Simulation summary

Q: What does HSE06 give for AuAsTe2 (space group P3m1)?
A: The V/N is 27.8 Å³ per atom.

Q: What does rev-vdW-DF2 give for ZrCl3 (space group P63/mcm)?
A: The V/N is 26.4 Å³ per atom.
As measured, ZrCl3 (C2/m) has a volume of 40.84 Å³/atom (diffraction).

Q: What does r²SCAN give for cubic PdBe4Cd (space group No. 216)?
A: The magnetic moment per atom is 0.00 Bohr magnetons per atom.

Q: What does r2SCAN+rVV10 give for monoclinic Si7AsH7 (space group No. 6)?
A: The electron effective mass is 0.33 m₀.

Task: estimate the r²SCAN result for rhombohedral Ca3La2Zn5Se4 (space group No. 166) (wavelength: 633, thickness: 10).
Answer: C* value in CIELAB colour space 9, solar absorptance of a flat surface 58 %, visible light transmittance of a film 10 nm thick 44 %, spectral width of the hyperbolic region 0.00 eV and polarization contrast in reflectance at 633 nm 13 points

Task: estimate the optB86b-vdW result for pilsenite (Bi4Te3).
Answer: V/N 34.5 Å³ per atom
In experiments on it, the volume is 34.22 Å³/atom (diffraction).

Task: estimate the HSE06 result for orthorhombic YSI (space group No. 59).
Answer: computed band-gap energy 3.61 eV

Q: What does RPBE give for LuMg2Ga2 (space group I4/mmm) (compare: mixture)?
A: The GGA-RPBE atomic volume is 21.79 Å³ per atom and the ΔEf (RPBE) is -0.282 eV atom⁻¹.

Q: What does r²SCAN give for MgSc2S4 (space group P-3m1)?
A: The theoretical density is 2.58 g/cm3, the decomposition energy (negative if stable) is 70 meV atom⁻¹ and the cohesive energy is 5.08 eV atom⁻¹.

Q: What does optB86b-vdW give for tetragonal Na4Bi2Te (space group No. 123)?
A: The E_f is -0.54 eV atom⁻¹.

Q: What does r²SCAN give for monoclinic Ba(N3)2 (space group No. 12)?
A: The V/N is 17.5 Å³ per atom.

Q: What does r²SCAN give for cubic Fe2VSi (space group No. 225)?
A: The V/N is 11.2 Å³ per atom.
In the lab, Fe2VSi (Fm-3m) shows a volume of 11.15 Å³/atom (diffraction).

Task: estimate the r²SCAN result for hexagonal YCo3B2 (space group No. 191).
Answer: maximum magnetic moment on an individual atom 0.62 μ_B, saturation magnetization 0.00 T, unsigned degree of spin polarisation at EF 0.0 % and energy of the lowest non-ferromagnetic order relative to the ferromagnetic state -16.2 meV per magnetic atom

Q: What does r²SCAN give for CaRe2O8 (space group I-4)?
A: The theoretical density is 5.50 g/cm3, the decomposition energy (negative if stable) is 42 meV atom⁻¹ and the cohesive energy is 5.76 eV atom⁻¹.
As measured, CaRe2O8 (phase not stated) has a density of 4.94 g/cm³.

Task: estimate the PBE result for tetragonal Li2CuAl2 (space group No. 141).
Answer: E_f -0.09 eV atom⁻¹

Q: What does r²SCAN give for tetragonal UO2(SO4) (space group No. 91)?
A: The V/N is 19.0 Å³ per atom.
When UO2(SO4) (P21/c) is measured, the volume is 15.08 Å³/atom (diffraction).